Calculated properties

With r2SCAN+rVV10, we obtain for RbMgSb (P4/nmm) a formation energy of -0.73 eV per atom.
Calculations on layered perovskite Li2La2Ti3O10 with r2SCAN+rVV10 yield a ρ_calc of 5.11 g cm⁻³, a ΔE vs. competing phases of 15 meV/atom and a cohesive energy (E_coh) of 6.64 eV per atom.
With r2SCAN+rVV10, we obtain for SbB3O6 (C2) a ρ_calc of 3.89 g cm⁻³, a ΔE vs. competing phases of -23 meV/atom and a cohesive energy (E_coh) of 6.20 eV per atom.
With PBEsol against the same mixture, we obtain for K2Si4S9 (P1) (compare: mixture) an energy above the competing phase assemblage at the GGA-PBEsol level of 52 meV/atom.
With r2SCAN+rVV10, we obtain for TiNiAs (P4/nmm) a total magnetic moment per atom of 0.00 μB per atom.
With r2SCAN+rVV10, we obtain for Ba2RhIrN2 (C2/m) a mean atomic volume of 22.3 Å^3/atom.
Calculations on YGaF6 (Fm-3m) with r2SCAN0 yield a total magnetic moment per atom of 0.00 μB per atom.
With r2SCAN, we obtain for ZrAl4C4 (R3m) a total magnetic moment per atom of 0.00 μB per atom.
With r2SCAN, we obtain for MgRhCuIn (F-43m) a total magnetic moment per atom of 0.00 μB per atom.
Calculations on NdHoSc2O6 (Amm2) with the learned potential PET-OMat, at its own relaxed structure and not DFT's yield a volume V after geometry optimisation with a machine-learned force field of 12.51 Å^3/atom, a ML-potential energy of formation for structures optimised with the same potential of -3.455 eV per atom and a ML-potential decomposition energy (negative if stable, all structures relaxed with the same potential) of 77 meV/atom.
With PBEsol, we obtain for CrH2 (Pnma) a largest atomic magnetic moment of 0.66 μ_B, a saturation magnetisation μ_0M_s of 0.00 T, an unsigned degree of spin polarisation at EF of 0.0 % and a lowest energy among non-FM spin configurations, referenced to FM of -9 meV per magnetic atom.
Calculations on EuBeSi (P63/mmc) with r2SCAN yield a formation energy of -0.46 eV per atom.
Calculations on IrAlSi (C2/m) with r2SCAN yield a total magnetic moment per atom of 0.00 μB per atom.
With r2SCAN, we obtain for Dy4MgBi5 (R-3m) a mean atomic volume of 31.1 Å^3/atom.
With r2SCAN, we obtain for YCu2Si2 (P4/nmm) a ρ_calc of 5.80 g cm⁻³, a ΔE vs. competing phases of 74 meV/atom, a cohesive energy (E_coh) of 4.81 eV per atom and a DOS at EF of 0.33 per eV per atom.
With r2SCAN, we obtain for CaAu (Cmcm) a modulus of elasticity in shear of 20 GPa and a Young's modulus (Y) of 53 GPa.
Calculations on TaW2 (P-3m1) with r2SCAN yield a mean atomic volume of 16.5 Å^3/atom.
As measured, Ti5Si3 (P63/mcm) has a shear modulus of 96 GPa (single crystal, Hill average of elastic constants measured by resonance) and a Young's modulus of 268 GPa (nanoindentation). Calculations on hexagonal pentatitanium trisilicide with r2SCAN yield a modulus of elasticity in shear of 102 GPa and a Young's modulus (Y) of 249 GPa.
Calculations on lithium tetrathioantimonate (Li3SbS4) (P-43m) with r2SCAN yield a calculated Eg of 1.64 eV.
Experimentally, Ta2O5 (Amm2) has a band gap of 4.0 eV (powder, diffuse reflectance). Calculations on Ta2O5 (P6/mmm) with r2SCAN yield a calculated lowest direct bandgap of 3.48 eV.
Calculations on CuCdSCl (P2/m) with r2SCAN+rVV10 yield a total magnetic moment per atom of 0.00 μB per atom.
Calculations on manganese orthoarsenate (Mn3(AsO4)2) (C2/m) with r2SCAN+U yield a total magnetic moment per atom of 0.00 μB per atom.
Calculations on BeAl2C2 (P-3m1) with r2SCAN yield a total magnetic moment per atom of 0.00 μB per atom.
With r2SCAN, we obtain for BaSc2Se4 (Cmcm) a total magnetic moment per atom of 0.00 μB per atom.
Calculations on TlAuCl2 (I4/mcm) with HSE06 yield a calculated lowest direct bandgap of 1.92 eV.
Calculations on Sr2CaTeO6 (P21/c) with HSE06 yield a calculated lowest direct bandgap of 5.48 eV.
Calculations on KTl2O2F3 (R-3m) with r2SCAN+rVV10 yield a formation energy of -1.70 eV per atom.
With PBE, we obtain for KBeAlF6 (F-43m) a mean atomic volume of 11.2 Å^3/atom.
With r2SCAN, we obtain for Li2SiN2 (P4_2/nmc) a mean atomic volume of 8.4 Å^3/atom.
In experiments on LiOH (P4/nmm), the density is 1.45 g/cm³ (tetragonal) and the cohesive energy is 1111.1 kJ/mol (298.15 K, atomisation enthalpy at 298 K). Calculations on anhydrous lithium hydroxide (LiOH) (P4/nmm) with r2SCAN+rVV10 yield a ρ_calc of 1.56 g cm⁻³, a ΔE vs. competing phases of 7 meV/atom and a cohesive energy (E_coh) of 3.93 eV per atom.
With PBEsol, we obtain for beryllium chromate (BeCrO4) (I-4) a formation energy of -2.06 eV per atom.
With r2SCAN, we obtain for Sc4N2S3 (C2/c) a calculated lowest direct bandgap of 1.74 eV.